DFT results

We ran DFT-PBEsol on CsI2 [C2/m] (-2% biaxial strain in the (100) plane) and found that its V/N is 50.6 Å3/atom.

When C15 ZrCo2 [Fd-3m] (-0.8% uniaxial strain along [001]) is calculated with DFT-r2SCAN, the V/N is 13.3 Å3/atom. As measured, unstrained ZrCo2 (Fd-3m) has a volume of 13.89 Å³/atom (diffraction).

We ran PET-OMat-S (machine-learned potential) on SnSi₃ [P3̄m1] and found that its V/N is 23.9 Å3/atom.

We ran DFT-r2SCAN on Rh₂ZnMg [P4/mmm] and found that its V/N is 14.0 Å3/atom.

When FeTl₃ [P4₂/mnm] is calculated with DFT-PBEsol, the V/N is 23.2 Å3/atom.

When Sr2AsCl [R-3m] is calculated with DFT-r2SCAN, the V/N is 31.3 Å3/atom.

When La₂GaAl₂Ge [P6̄m2] (biaxially strained by -0.5% in the (0001) plane) is calculated with SevenNet-0 (machine-learned potential), the V/N is 24.1 Å3/atom.

When InYAuAg [F4̄3m] is calculated with mBEEF, the V/N is 20.8 Å3/atom.

We ran DFT (LDA) on fluorite-type purple gold and found that its V/N is 17.7 Å3/atom. When it is measured, the volume is 18.00 Å³/atom (diffraction).

We ran optPBE-vdW on paramontroseite vanadium dioxide [Pnma] (biaxially strained by +1% in the (001) plane) and found that its V/N is 10.9 Å3/atom. Experimentally, unstrained VO2 (Pnma) has a volume of 11.21 Å³/atom (diffraction).

When Al₅Sb₃As₂ [Cm] (biaxially strained by +1.5% in the (001) plane) is calculated with DFT-r2SCAN, the V/N is 27.2 Å3/atom.

When HfNiAl₅ [P4/mmm] is calculated with DFT (LDA), the V/N is 15.4 Å3/atom.

We ran DFT-PBEsol on Zr₂Zn₂Al₃In [Fmmm] and found that its V/N is 17.2 Å3/atom.

We ran vdW-DF-cx on YAgSSe [Cmm2] (+0.75% [010] uniaxial strain) and found that its V/N is 22.3 Å3/atom.

When ScNiC₂ [Amm2] is calculated with DFT-PBEsol, the V/N is 10.3 Å3/atom.

When La2Te3 [R-3c] is calculated with PET-MAD-S 1.6 (machine-learned potential), the V/N is 41.5 Å3/atom.

We ran DFT-r2SCAN on Zr₂Cu₂GaAl [P6̄m2] and found that its V/N is 16.6 Å3/atom.

When MgZrN₂ [R3̄m] (biaxially strained by -3% in the (0001) plane) is calculated with r2SCAN+rVV10, the V/N is 10.8 Å3/atom.

When chalcopyrite silver gallium telluride (-1.5% [110] uniaxial strain) is calculated with DFT-PBEsol, the V/N is 29.7 Å3/atom. Experiment gives unstrained AgGaTe2 (I-42d) a volume of 29.51 Å³/atom (diffraction).

When AgSb [P2₁/m] is calculated with HISS, the V/N is 22.4 Å3/atom.

When BaAuAl₂Ge [I4mm] is calculated with r2SCAN+D3(BJ), the V/N is 22.0 Å3/atom.

When K₂CaCdSb₂ [P4̄m2] is calculated with DFT-HSE06, the V/N is 35.0 Å3/atom.

When Ra₂SrSe₃ [Immm] is calculated with DFT-PBEsol, the V/N is 35.5 Å3/atom.

When SrYPt2Ga2 [P-3m1] is calculated with DFT-HSE06, the V/N is 22.0 Å3/atom.

When Bi₂Pt [Fm3̄m] is calculated with optB88-vdW, the V/N is 27.6 Å3/atom. In experiments on Bi2Pt (Pa-3), the volume is 25.09 Å³/atom (diffraction).

We ran DFT-r2SCAN on Sc₄InGaC₂ [P6̄m2] and found that its V/N is 17.9 Å3/atom.

When B3As2Sb [Imm2] (+1.2% biaxial strain in the (010) plane) is calculated with DFT-PBEsol, the V/N is 15.3 Å3/atom.

We ran mBEEF on Cr3Si-type V₃Pt and found that its V/N is 13.4 Å3/atom. Experimentally, it has a volume of 13.89 Å³/atom (diffraction).

We ran vdW-DF on MgCd₂Hg₂Se₅ [I4̄m2] (-3.6% [110] uniaxial strain) and found that its V/N is 31.5 Å3/atom.

We ran DFT-PBEsol on W2TaSi2C5 [P3m1] and found that its V/N is 12.0 Å3/atom.

We ran HISS on Ga₃AlSb₄ [Pm] and found that its V/N is 28.5 Å3/atom.

We ran BLYP on hafnium monosulfide [I4₁md] and found that its V/N is 18.1 Å3/atom.